- ordered Sn0.625Si0.375 (space group P-43m, No. 215): DFT-PBEsol V/N 29.2 A^3/atom
- RuCoNiSi6 (space group I4mm, No. 107), under 6 GPa: MACE-MPA-0 (machine-learned potential) V/N 13.4 A^3/atom
- bismuth trisulfide (space group R-3m, No. 166): DFT (LDA) V/N 24.4 A^3/atom [measured: Bi2S3 (Pnma): volume = 25.35 Å³/atom (diffraction)]
- MgTiO3 (space group C2/m): DFT (LDA) V/N 11.1 A^3/atom [measured: MgTiO3 (R-3): volume = 10.25 Å³/atom (diffraction)]
- Nb8VRu4Sn (space group I4/mcm): DFT-PBE V/N 17.2 A^3/atom
- RbMnVO4 (space group R-3, No. 148): PBE+U V/N 17.5 A^3/atom
- NbW3S4Se4 (space group Pm), -0.75% uniaxial strain along [010]: r2SCAN+D3(BJ) V/N 19.5 A^3/atom
- Ta5W2C7 (space group R-3m, No. 166), under biaxial strain of +0.75% in the (0001) plane: DFT-PBE V/N 11.1 A^3/atom
- TaMo (space group Cmmm, No. 65): DFT-PBE V/N 16.9 A^3/atom
- Pb2CGe (space group R3m): DFT-PBEsol V/N 24.6 A^3/atom
- TiMoN2 (space group P3m1, No. 156): PET-OMat-S (machine-learned potential) V/N 12.1 A^3/atom
- BN (space group P63/mmc): DFT (LDA) V/N 8.7 A^3/atom [measured: volume = 9.04 Å³/atom (diffraction)]
- GaAlN2 (space group P3m1): DFT-PBE V/N 11.2 A^3/atom
- SnSiO4 (space group Cmmm), -1.5% biaxial strain in the (001) plane: rigid-ion Morse (force field) V/N 9.9 A^3/atom
- LaYAl2O6 (space group R32), +1.5% biaxial strain in the (10-10) plane: DFT-r2SCAN V/N 10.8 A^3/atom
- NbMo3S4Se4 (space group Pm, No. 6): PBE+D3(BJ) V/N 18.7 A^3/atom
- YSc4AlN6 (space group Pm, No. 6): PET-MAD-S 1.6 (machine-learned potential) V/N 11.5 A^3/atom
- ordered SnS1.5Se0.5 (space group P3m1, No. 156): PET-MAD-S 1.6+D3(BJ) (machine-learned potential) V/N 23.8 A^3/atom
- AgSb2Au (space group Cmmm, No. 65): DFT (LDA) V/N 21.5 A^3/atom
- Ga5Al5C6P2 (space group P3m1, No. 156): MACE-MPA-0 (machine-learned potential) V/N 13.7 A^3/atom
- TiTa4Ni3 (space group I4/mcm, No. 140): DFT-PBE V/N 15.2 A^3/atom
- hexagonal lanthanum(III) oxide, under biaxial strain of +3% in the (0001) plane: DFT-PBEsol V/N 16.2 A^3/atom [measured: unstrained La2O3 (Ia-3): volume = 18.62 Å³/atom (diffraction)]
- LaMg3Si2 (space group P6/mmm, No. 191): PET-OMAD-S (machine-learned potential) V/N 21.5 A^3/atom
- CuInPI (space group I2_12_12_1, No. 24), under biaxial strain of +3% in the (100) plane: DFT-PBEsol V/N 26.8 A^3/atom